Calculated properties

Crystal & Symmetry & Case & lab value & Theory & Result \\
\hline
ordered Ga$_{0.4}$Al$_{0.6}$N & I4/mmm & - & Ga0.4Al0.6N (alloy, wurtzite, P63mc): band gap 4.72 eV (film, 295 K, optical transmission) & SCAN & calculated smallest direct gap 3.448 eV \\
Ge$_{2}$Bi$_{2}$Te$_{5}$ & Cm & +1.6% biaxial strain in the (100) plane, other dimensions held & - & WC & calculated smallest direct gap 0.297 eV \\
As$_{2}$S$_{3}$ (diarsenic trisulfide) & Pnma & - & As2S3 (phase not stated): smallest direct gap 2.9 eV (single crystal, optical absorption and reflectivity) & rev-vdW-DF2 & calculated smallest direct gap 1.159 eV \\
HgB$_{2}$C$_{8}$N$_{8}$ & P$\bar{3}$m1 & - & - & HSE06+D3 & calculated smallest direct gap 6.500 eV \\
BaSiO$_{3}$ (barium metasilicate) & R$\bar{3}$m & - & - & HSE06 & calculated smallest direct gap 5.672 eV; hole mass (harmonic mean over directions) 1.853 m_e \\
HfTiGe$_{2}$O$_{8}$ & C2/m & on the lattice of HfSnGe2O8 & - & PBEsol & calculated smallest direct gap 1.220 eV \\
zinc aluminate spinel & - & +1.2% biaxial strain in the (111) plane & - & PBEsol & calculated smallest direct gap 3.699 eV \\
Pb$_{4}$CdS$_{2}$Te$_{3}$ & Cm & at 4 GPa & - & HSE06 & calculated smallest direct gap 1.035 eV \\
alpha-tetrathiafulvalene (C$_{6}$H$_{4}$S$_{4}$) & P2$_{1}$/c & - & - & rVV10 & calculated smallest direct gap 1.216 eV \\
C$_{3}$H$_{3}$IN$_{2}$O$_{3}$ & P2$_{1}$/m & at 1.5 GPa & - & HSE06+D3(BJ) & calculated smallest direct gap 3.670 eV \\
Al$_{4}$PAsSb$_{2}$ & I$\bar{4}$2m & - & - & GW (G₀W₀@HSE06) & calculated smallest direct gap 1.812 eV \\
B8 beryllium selenide & - & at 2 GPa & BeSe (zincblende, F-43m) at ambient pressure: smallest direct gap 5.5 eV (direct gap at zone centre) & HSE06 & calculated smallest direct gap 3.330 eV; hole mass (harmonic mean over directions) 0.375 m_e \\